First-principles data

Experiment gives LaScO3 (perovskite, Pnma) at ambient pressure a density of 5.786 g/cm³ (from unit-cell volume). Calculations on LaScO3 (space group P3m1) (pressure: 2 GPa) with r2SCAN yield a length of lattice vector a of 3.685 angstrom, a c lattice constant of 5.809 angstrom, a theoretical density of 5.635 g/cm³, an average distance from each atom to its closest neighbor of 2.191 angstrom, a shortest La–neighbor distance in the first coordination shell of 2.338 angstrom and a longest La bond length in the first coordination shell of 2.479 angstrom.
Calculations on KCuH3 (space group I4/mcm) with PBE yield a length of lattice vector a of 5.891 angstrom, a c lattice constant of 7.022 angstrom, a theoretical density of 2.880 g/cm³, an average distance from each atom to its closest neighbor of 1.849 angstrom, a shortest H–neighbor distance in the first coordination shell of 1.573 angstrom and a longest H bond length in the first coordination shell of 1.756 angstrom.
Measurements on unstrained NiFe (tetrataenite, P4/mmm) find a density of 8.275 g/cm³ (calculated from cell). Calculations on NiFe (space group C2/m) ((100) biaxial strain, ε = -1.5%) with PBE yield a length of lattice vector a of 8.401 angstrom, a lattice parameter b of 2.485 angstrom, a c lattice constant of 4.323 angstrom, a theoretical density of 8.552 g/cm³, an average distance from each atom to its closest neighbor of 2.465 angstrom and a shortest Fe–neighbor distance in the first coordination shell of 2.465 angstrom.
With PBE, we obtain for SnGeSi4N8 (space group Pm) (+0.5% biaxial strain in the (001) plane) a length of lattice vector a of 7.918 angstrom, a lattice parameter b of 3.050 angstrom, a c lattice constant of 7.999 angstrom, a theoretical density of 4.110 g/cm³, an average distance from each atom to its closest neighbor of 1.770 angstrom and a shortest Ge–neighbor distance in the first coordination shell of 1.873 angstrom.
Calculations on WMoSi4 (space group P2) (+4.5% axial strain in the [100] direction) with PBEsol yield a length of lattice vector a of 4.780 angstrom, a lattice parameter b of 6.507 angstrom, a c lattice constant of 7.907 angstrom, a theoretical density of 7.943 g/cm³, an average distance from each atom to its closest neighbor of 2.541 angstrom and a shortest Si–neighbor distance in the first coordination shell of 2.529 angstrom.
Measurements on unstrained SiC (21R, R3m) find a = 3.079, c = 52.89 Å. Measurements on unstrained SiC (moissanite, P63mc) find a density of 3.22 g/cm³ (synthetic). With PBEsol, we obtain for 21R-SiC (space group R3m) (+1.5% axial strain in the [1-100] direction) a length of lattice vector a of 3.113 angstrom, a c lattice constant of 52.83 angstrom, a theoretical density of 3.182 g/cm³, an average distance from each atom to its closest neighbor of 1.891 angstrom, a shortest Si–neighbor distance in the first coordination shell of 1.890 angstrom and a longest Si bond length in the first coordination shell of 1.904 angstrom.
Calculations on MoReSn2S8 (space group P3m1) ((0001) biaxial strain, ε = -2%) with PBE+D3(BJ) yield a length of lattice vector a of 3.325 angstrom, a c lattice constant of 23.74 angstrom, a theoretical density of 5.669 g/cm³, an average distance from each atom to its closest neighbor of 2.477 angstrom, a shortest Mo–neighbor distance in the first coordination shell of 2.440 angstrom and a longest Mo bond length in the first coordination shell of 2.444 angstrom.
With PBE, we obtain for MgCdZn2O4 (space group P3m1) (-0.5% biaxial strain in the (0001) plane) a length of lattice vector a of 3.337 angstrom, a c lattice constant of 11.06 angstrom, a theoretical density of 5.161 g/cm³, an average distance from each atom to its closest neighbor of 2.012 angstrom, a shortest Mg–neighbor distance in the first coordination shell of 1.989 angstrom and a longest Mg bond length in the first coordination shell of 2.012 angstrom.
Experimentally, unstrained La2O2Se (P-3m1) has a = 4.07, c = 7.124 Å (diffraction). Calculations on La2O2Se (space group P-3m1) ((0001) biaxial strain, ε = -3%) with PBE yield a length of lattice vector a of 3.975 angstrom, a c lattice constant of 7.363 angstrom, a theoretical density of 6.407 g/cm³, an average distance from each atom to its closest neighbor of 2.533 angstrom, a shortest La–neighbor distance in the first coordination shell of 2.387 angstrom and a longest La bond length in the first coordination shell of 2.481 angstrom.
In the lab, SrCu2O2 (I41/amd) shows a = 5.469, c = 9.826 Å (powder) and a density of 5.54 g/cm³ (single crystal, X-ray density, X-ray diffraction). Calculations on SrCu2O2 (space group I4_1/amd) with PBE yield a length of lattice vector a of 5.552 angstrom, a c lattice constant of 9.862 angstrom, a theoretical density of 5.391 g/cm³ and an average distance from each atom to its closest neighbor of 1.979 angstrom.
As measured, unstrained LaCo5 (P6/mmm) has a = 5.109, c = 3.97 Å (diffraction) and a density of 8.03 g/cm³ (approximate). With PBEsol, we obtain for CaCu5-type LaCo5 (space group P6/mmm) ((0001) biaxial strain, ε = -1%) a length of lattice vector a of 4.893 angstrom, a c lattice constant of 3.960 angstrom, a theoretical density of 8.768 g/cm³, an average distance from each atom to its closest neighbor of 2.498 angstrom, a shortest La–neighbor distance in the first coordination shell of 2.825 angstrom and a longest La bond length in the first coordination shell of 3.147 angstrom.
With PBE, we obtain for ZnCdAl4O8 (space group F-43m) a length of lattice vector a of 8.337 angstrom, a theoretical density of 4.742 g/cm³ and an average distance from each atom to its closest neighbor of 1.958 angstrom.
With PBEsol, we obtain for La3FeAl2O9 (space group P4/mmm) ((110) biaxial strain, ε = +2%) a length of lattice vector a of 3.788 angstrom, a c lattice constant of 11.62 angstrom, a theoretical density of 6.684 g/cm³, an average distance from each atom to its closest neighbor of 2.048 angstrom, a shortest Al–neighbor distance in the first coordination shell of 1.894 angstrom and a longest Al bond length in the first coordination shell of 1.924 angstrom.
With PBE+D3(BJ), we obtain for MoReS2Te2 (space group P-6m2) a length of lattice vector a of 3.375 angstrom, a c lattice constant of 12.64 angstrom, a theoretical density of 8.009 g/cm³, an average distance from each atom to its closest neighbor of 2.553 angstrom, a shortest S–neighbor distance in the first coordination shell of 2.408 angstrom and a longest S bond length in the first coordination shell of 2.408 angstrom.
With PBE, we obtain for VBGe2 (space group R3m) a length of lattice vector a of 3.464 angstrom, a c lattice constant of 20.14 angstrom, a theoretical density of 4.927 g/cm³ and an average distance from each atom to its closest neighbor of 2.190 angstrom.
With r2SCAN, we obtain for Ti8Al4CN3 (space group P-3m1) ((0001) biaxial strain, ε = -2%) a length of lattice vector a of 2.941 angstrom, a c lattice constant of 27.58 angstrom, a theoretical density of 4.381 g/cm³, an average distance from each atom to its closest neighbor of 2.257 angstrom, a shortest C–neighbor distance in the first coordination shell of 2.071 angstrom and a longest C bond length in the first coordination shell of 2.071 angstrom.
Measurements on unstrained TiO2 (rutile, P42/mnm) find a density of 4.23 g/cm³ (from specific gravity). With PBEsol, we obtain for TiO2 (space group P3_121) ((0001) biaxial strain, ε = +1%) a length of lattice vector a of 5.769 angstrom, a c lattice constant of 6.191 angstrom, a theoretical density of 2.230 g/cm³, an average distance from each atom to its closest neighbor of 1.811 angstrom, a shortest O–neighbor distance in the first coordination shell of 1.811 angstrom and a longest O bond length in the first coordination shell of 1.811 angstrom.
Calculations on Zr2FeB2 (space group P4/mbm) with PBE yield a length of lattice vector a of 6.072 angstrom, a c lattice constant of 3.444 angstrom, a theoretical density of 6.797 g/cm³, an average distance from each atom to its closest neighbor of 2.223 angstrom, a shortest Zr–neighbor distance in the first coordination shell of 2.499 angstrom and a longest Zr bond length in the first coordination shell of 2.504 angstrom.
Calculations on HfWO5 (space group Pmn2_1) with PBE yield a length of lattice vector a of 3.861 angstrom, a lattice parameter b of 3.947 angstrom, a c lattice constant of 13.35 angstrom, a theoretical density of 7.223 g/cm³, an average distance from each atom to its closest neighbor of 1.903 angstrom and a shortest Hf–neighbor distance in the first coordination shell of 1.984 angstrom.
Calculations on SnGeSeTe (space group R3m) (+3% biaxial strain in the (0001) plane) with PBEsol yield a length of lattice vector a of 4.303 angstrom, a c lattice constant of 20.23 angstrom, a theoretical density of 6.112 g/cm³, an average distance from each atom to its closest neighbor of 2.890 angstrom, a shortest Ge–neighbor distance in the first coordination shell of 2.895 angstrom and a longest Ge bond length in the first coordination shell of 3.000 angstrom.
With PBE, we obtain for In3GaN4 (space group P3m1) a length of lattice vector a of 3.493 angstrom, a c lattice constant of 11.37 angstrom, a theoretical density of 6.499 g/cm³, an average distance from each atom to its closest neighbor of 2.098 angstrom, a shortest N–neighbor distance in the first coordination shell of 1.952 angstrom and a longest N bond length in the first coordination shell of 2.204 angstrom.
With PBEsol, we obtain for CrTaS4 (space group Cmmm) (-0.75% axial strain in the [010] direction) a length of lattice vector a of 7.994 angstrom, a lattice parameter b of 8.096 angstrom, a c lattice constant of 3.396 angstrom, a theoretical density of 5.457 g/cm³, an average distance from each atom to its closest neighbor of 2.332 angstrom and a shortest Cr–neighbor distance in the first coordination shell of 2.297 angstrom.
As measured, RbBr (Fm-3m) has a density of 3.35 g/cm³ (single crystal, 300 K). Calculations on CsCl-type RbBr (space group Pm-3m) with PBEsol yield a length of lattice vector a of 4.072 angstrom, a theoretical density of 4.066 g/cm³, an average distance from each atom to its closest neighbor of 3.527 angstrom, a shortest Rb–neighbor distance in the first coordination shell of 3.527 angstrom and a longest Rb bond length in the first coordination shell of 3.527 angstrom.
With PBEsol, we obtain for Al2SnO5 (space group Cmcm) ((001) biaxial strain, ε = +1.6%) a length of lattice vector a of 3.711 angstrom, a lattice parameter b of 9.777 angstrom, a c lattice constant of 9.916 angstrom, a theoretical density of 4.664 g/cm³, an average distance from each atom to its closest neighbor of 1.908 angstrom and a shortest Sn–neighbor distance in the first coordination shell of 1.981 angstrom.
Experiment gives La2Mn2O3Se2 (tetragonal 2322 layered oxyselenide, I4/mmm) a = 4.133, c = 18.822 Å (300 K, powder diffraction). With PBE, we obtain for La2Mn2O3Se2 (space group I4/mmm) (without spin polarization) a length of lattice vector a of 3.983 angstrom, a c lattice constant of 18.06 angstrom, a theoretical density of 6.880 g/cm³ and an average distance from each atom to its closest neighbor of 2.281 angstrom.
Calculations on Ti2SiGe (space group Pmmm) with r2SCAN yield a length of lattice vector a of 3.653 angstrom, a lattice parameter b of 3.776 angstrom, a c lattice constant of 4.424 angstrom, a theoretical density of 5.346 g/cm³ and an average distance from each atom to its closest neighbor of 2.627 angstrom.
With PBEsol, we obtain for TiTaNb2N4 (space group P4/mmm) (at 1.5 GPa) a length of lattice vector a of 3.069 angstrom, a c lattice constant of 8.637 angstrom, a theoretical density of 9.610 g/cm³, an average distance from each atom to its closest neighbor of 2.131 angstrom, a shortest N–neighbor distance in the first coordination shell of 2.110 angstrom and a longest N bond length in the first coordination shell of 2.209 angstrom.
Calculations on GaAlNP (space group Pmm2) (-1% axial strain in the [100] direction) with PBE yield a length of lattice vector a of 3.475 angstrom, a lattice parameter b of 3.572 angstrom, a c lattice constant of 4.976 angstrom, a theoretical density of 3.809 g/cm³, an average distance from each atom to its closest neighbor of 2.078 angstrom and a shortest N–neighbor distance in the first coordination shell of 1.966 angstrom.
With PBE, we obtain for TaNb2C3 (space group P-3m1) (+2.4% axial strain in the [0001] direction) a length of lattice vector a of 3.149 angstrom, a c lattice constant of 7.954 angstrom, a theoretical density of 9.791 g/cm³, an average distance from each atom to its closest neighbor of 2.243 angstrom, a shortest C–neighbor distance in the first coordination shell of 2.241 angstrom and a longest C bond length in the first coordination shell of 2.265 angstrom.
Calculations on Sc2In3AlN6 (space group Cm) (-3.6% biaxial strain in the (001) plane) with PBE yield a length of lattice vector a of 16.11 angstrom, a lattice parameter b of 3.102 angstrom, a c lattice constant of 5.779 angstrom, a theoretical density of 6.558 g/cm³, an average distance from each atom to its closest neighbor of 2.146 angstrom and a shortest Sc–neighbor distance in the first coordination shell of 2.127 angstrom.
Calculations on Ge3Si3N8 (space group R3) ((0001) biaxial strain, ε = -1.6%) with LDA yield a length of lattice vector a of 9.192 angstrom, a c lattice constant of 5.786 angstrom, a theoretical density of 4.874 g/cm³, an average distance from each atom to its closest neighbor of 1.746 angstrom, a shortest Si–neighbor distance in the first coordination shell of 1.717 angstrom and a longest Si bond length in the first coordination shell of 1.758 angstrom.
With r2SCAN+D3(BJ), we obtain for Bi4S3Te3 (space group C2/m) (at 3 GPa) a length of lattice vector a of 19.95 angstrom, a lattice parameter b of 4.131 angstrom, a c lattice constant of 7.040 angstrom, a theoretical density of 7.552 g/cm³, an average distance from each atom to its closest neighbor of 2.829 angstrom and a mean first-shell distance ⟨R⟩ for the Bi site of 2.904 angstrom.